First-principles data

SnReSe4 (P2/m) was studied in LDA, where its total magnetic moment per atom equals 0.03 μB/atom.
Cr2Nb2C3Sn (P63/mmc) was studied in PBE, where its total magnetic moment per atom equals 0.41 μB/atom.
Within optB88-vdW, orthorhombic TaTiN₂O (Fmmm, No. 69) is found to have a total magnetic moment per atom of 0.20 μB/atom.
tetragonal RuTiBa₂O₆ (P4/mmm, No. 123) (-1% isotropic strain within the (001) plane) was studied in TPSS (remark: doubtful), where its total magnetic moment per atom equals 0.11 μB/atom.
NiAg (Cmmm) was studied in r2SCAN, where its total magnetic moment per atom equals 0.22 μB/atom.
Mn2Ni (I4/mmm) was studied in WC (remark: not the ground state), where its total magnetic moment per atom equals 0.75 μB/atom.
Within PBEsol, tetragonal NiCoMo (I4mm, No. 107) (fixed FeCoNi cell) (remark: doubtful) is found to have a total magnetic moment per atom of 0.11 μB/atom.
cubic Ni₃Sb₄O₆F₆ (I-43m, No. 217) was studied in PBE+U, where its total magnetic moment per atom equals 0.10 μB/atom.
Within PW91, InCo (Pm-3m) is found to have a total magnetic moment per atom of 0.21 μB/atom.
Cu2CoSnSe4 (Fmm2) (at 4.5 GPa) was studied in LDA, where its total magnetic moment per atom equals 0.00 μB/atom.
Within rVV10, WReTe4 (P-6m2) (at 0.5 GPa) is found to have a total magnetic moment per atom of 0.09 μB/atom.
Within r2SCAN, a sheet of VWTe₄ (fixed WMoTe₄ cell) is found to have a total magnetic moment per atom of 0.17 μB/atom.
rhombohedral FeSc₂NaO₆ (R-3, No. 148) was studied in r2SCAN, where its total magnetic moment per atom equals 0.30 μB/atom.
orthorhombic NiPtCoCu (Pmmm, No. 47) was studied in PBEsol, where its total magnetic moment per atom equals 0.70 μB/atom.
cubic perovskite RuBaO₃ (Pm-3m, No. 221) was studied in AM05, where its total magnetic moment per atom equals 0.22 μB/atom. In experiments on it, the saturation moment per atom is 0.16 μB (3C cubic perovskite).
Within PBEsol, trigonal Ti₂O₃ (P-31c, No. 163) is found to have a total magnetic moment per atom of 0.01 μB/atom.